[DFT (LDA)] C13H10N4Te5 in C2: calculated smallest direct gap = 1.198 eV
[DFT-PBEsol] Ni3Pt5 in Cmmm, ferromagnetic (100) sheets with alternating magnetization: volume per atom = 13.4 Å³ per atom
[r2SCAN+D3(BJ)] C14H8S2 in P21/c: volume per atom = 10.8 Å³ per atom [experiment: volume = 11.02 Å³/atom (123 K, diffraction)]
[DFT (r2SCAN)] CrN2W in Pmm2, biaxially strained by +1.6% in the (001) plane: DOS near E_F (about ±0.2 eV) = 0.672 states/eV per atom, mean Fermi speed = 3.185 10⁵ m/s, E(ε) − E(0) = 12.28 meV atom⁻¹, average in-plane normal stress (+ tensile, − compressive) = 13.05 GPa
[r2SCAN+D3(BJ)] AsBaRu in P4/nmm: lowest optical-branch frequency at the BZ center (negative for an imaginary mode) = 63.65 cm⁻¹
[DFT-PBEsol] HfNa2O6Ta in P4/mmm: DOS near E_F (about ±0.2 eV) = 0.529 states/eV per atom, Hill shear modulus = 89.87 GPa, Hill Young's modulus E_H = 230.2 GPa, stiffness matrix element C11 = 287.3 GPa, stiffness matrix element C12 = 178.4 GPa, stiffness matrix element C13 = 57.83 GPa
[rigid-ion Morse (force field)] BaNiO2 in Cmcm, biaxially strained by +2.4% in the (100) plane (remark: doubtful: it relaxed to a cell whose proportions differ from the given one's by over 8%): volume per atom = 17.9 Å³ per atom [experiment: unstrained BaNiO2 (Cmcm): volume = 15.66 Å³/atom (diffraction)]
[hybrid DFT (HSE06)] Mn4SSe3 in Amm2 (remark: not the ground state): calculated band-gap energy = 1.68 eV
[PET-OMAD-S (machine-learned potential)] AgRh7 in Fm-3m: bulk modulus = 268 GPa
[DFT (r2SCAN)] Al2CSi in R-3m: ρ = 2.756 g cm⁻³, avg. NN distance r_NN = 2.141 Å, cell length a = 3.098 Å, lattice parameter c = 20.46 Å, average of the 2 shortest interatomic distances from the Si site = 2.395 Å
[DFT (LDA)] CrO3Si in Pmma, ferromagnetic alignment (remark: doubtful: it relaxed to a cell whose proportions differ from the given one's by over 8%): net magnetic moment μ = 0.80 μB per atom
[DFT-PBEsol] TiCo6Ge6 in P6/mmm: formation energy = -0.37 eV per atom